Simulation summary

VO2(M1) in P21/c, temperature: 300 | Boltzmann equation in PET-OMat, on a structure that the potential relaxed and DFT didn't (remark: without scattering by spins) | lattice thermal conductivity along the b axis at 300 K from the Boltzmann transport equation with a machine-learning potential: 12.95 W/mK | lattice thermal conductivity along the c axis at 300 K (BTE, MLIP): 16.42 W/mK; vs observed: thermal conductivity = 3.5 W/(m K) (polycrystal, 99% dense, 295 K, laser flash)
inverse spinel nickel aluminum oxide in No. 74, temperature: 300 | Boltzmann equation in PET-OMat, on a structure that the potential relaxed and DFT didn't (remark: without scattering by spins) | lattice thermal conductivity along the b axis at 300 K from the Boltzmann transport equation with a machine-learning potential: 32.10 W/mK | lattice thermal conductivity along the c axis at 300 K (BTE, MLIP): 31.69 W/mK
LiGa2SnSb in R3m, temperature: 300 | Boltzmann equation in PET-MAD, on a structure that the potential relaxed and DFT didn't (remark: without scattering by electrons) | lattice thermal conductivity along the b axis at 300 K from the Boltzmann transport equation with a machine-learning potential: 8.86 W/mK | lattice thermal conductivity along the c axis at 300 K (BTE, MLIP): 7.23 W/mK
Gd2O3 (gadolinium(III) oxide) in No. 206, temperature: 300 | Boltzmann equation in PET-OMat, on a structure that the potential relaxed and DFT didn't (remark: without scattering by spins) | lattice thermal conductivity along the b axis at 300 K from the Boltzmann transport equation with a machine-learning potential: 8.48 W/mK | lattice thermal conductivity along the c axis at 300 K (BTE, MLIP): 8.48 W/mK; vs observed: thermal conductivity = 0.1 W/(cm K), or 10 W/(m K)
CuPtF6 in P-1, temperature: 300 | Boltzmann equation in PET-OMat, on a structure that the potential relaxed and DFT didn't (remark: without scattering by spins) | lattice thermal conductivity along the b axis at 300 K from the Boltzmann transport equation with a machine-learning potential: 2.02 W/mK | lattice thermal conductivity along the c axis at 300 K (BTE, MLIP): 2.72 W/mK
AlCsGeSn4 in No. 119, temperature: 300 | Boltzmann equation in PET-MAD, on a structure that the potential relaxed and DFT didn't (remark: without scattering by electrons; metallic, and in good metals electrons carry most of the heat; the lattice part leaves out scattering by electrons, so may be too high) | lattice thermal conductivity along the b axis at 300 K from the Boltzmann transport equation with a machine-learning potential: 2.52 W/mK | lattice thermal conductivity along the c axis at 300 K (BTE, MLIP): 2.67 W/mK
IrRuSb5Te in No. 12, temperature: 300, grain: 50 | Boltzmann equation in PET-MAD, on a structure that the potential relaxed and DFT didn't (remark: without scattering by electrons) | lattice thermal conductivity along the b axis at 300 K from the Boltzmann transport equation with a machine-learning potential: 12.31 W/mK | lattice thermal conductivity along the c axis at 300 K (BTE, MLIP): 10.96 W/mK | mean LTC in 50 nm grains at 300 K from Boltzmann transport calculations using a machine-learned force field: 3.25 W/mK
B2GeMnO6 in No. 148, temperature: 300 | Boltzmann equation in PET-OMat, on a structure that the potential relaxed and DFT didn't (remark: without scattering by spins) | lattice thermal conductivity along the b axis at 300 K from the Boltzmann transport equation with a machine-learning potential: 11.20 W/mK | lattice thermal conductivity along the c axis at 300 K (BTE, MLIP): 7.84 W/mK
BiNiY in No. 186, temperature: 300 | Boltzmann equation in PET-MAD, on a structure that the potential relaxed and DFT didn't (remark: without scattering by electrons) | lattice thermal conductivity along the b axis at 300 K from the Boltzmann transport equation with a machine-learning potential: 3.18 W/mK | lattice thermal conductivity along the c axis at 300 K (BTE, MLIP): 2.92 W/mK
Mg3NiO4 in No. 221, temperature: 300 | Boltzmann equation in PET-OMat, on a structure that the potential relaxed and DFT didn't (remark: without scattering by spins) | lattice thermal conductivity along the b axis at 300 K from the Boltzmann transport equation with a machine-learning potential: 26.80 W/mK | lattice thermal conductivity along the c axis at 300 K (BTE, MLIP): 26.80 W/mK
Na2PbNiO4 in P4122, temperature: 300 | Boltzmann equation in PET-OMat, on a structure that the potential relaxed and DFT didn't (remark: without scattering by spins) | lattice thermal conductivity along the b axis at 300 K from the Boltzmann transport equation with a machine-learning potential: 3.58 W/mK | lattice thermal conductivity along the c axis at 300 K (BTE, MLIP): 3.46 W/mK
GeNiO3 in No. 15, temperature: 300 | Boltzmann equation in PET-OMat, on a structure that the potential relaxed and DFT didn't (remark: without scattering by spins) | lattice thermal conductivity along the b axis at 300 K from the Boltzmann transport equation with a machine-learning potential: 8.40 W/mK | lattice thermal conductivity along the c axis at 300 K (BTE, MLIP): 13.17 W/mK
MgNiO2 in No. 166, temperature: 300 | Boltzmann equation in PET-OMat, on a structure that the potential relaxed and DFT didn't (remark: without scattering by spins) | lattice thermal conductivity along the b axis at 300 K from the Boltzmann transport equation with a machine-learning potential: 21.20 W/mK | lattice thermal conductivity along the c axis at 300 K (BTE, MLIP): 17.40 W/mK
Ir2O6Sr in No. 162, temperature: 300 | Boltzmann equation in PET-OMat, on a structure that the potential relaxed and DFT didn't (remark: without scattering by spins) | lattice thermal conductivity along the b axis at 300 K from the Boltzmann transport equation with a machine-learning potential: 9.18 W/mK | lattice thermal conductivity along the c axis at 300 K (BTE, MLIP): 2.81 W/mK
CuGdO2 in No. 166, temperature: 300 | Boltzmann equation in PET-OMat, on a structure that the potential relaxed and DFT didn't (remark: without scattering by spins) | lattice thermal conductivity along the b axis at 300 K from the Boltzmann transport equation with a machine-learning potential: 13.08 W/mK | lattice thermal conductivity along the c axis at 300 K (BTE, MLIP): 17.32 W/mK
NiO5Pd4 in No. 84, temperature: 300 | Boltzmann equation in PET-OMat, on a structure that the potential relaxed and DFT didn't (remark: without scattering by spins) | lattice thermal conductivity along the b axis at 300 K from the Boltzmann transport equation with a machine-learning potential: 39.57 W/mK | lattice thermal conductivity along the c axis at 300 K (BTE, MLIP): 46.75 W/mK
BiNb3NiO13Pb3 in No. 1, temperature: 300 | Boltzmann equation in PET-OMat, on a structure that the potential relaxed and DFT didn't (remark: without scattering by spins) | lattice thermal conductivity along the b axis at 300 K from the Boltzmann transport equation with a machine-learning potential: 0.91 W/mK | lattice thermal conductivity along the c axis at 300 K (BTE, MLIP): 0.88 W/mK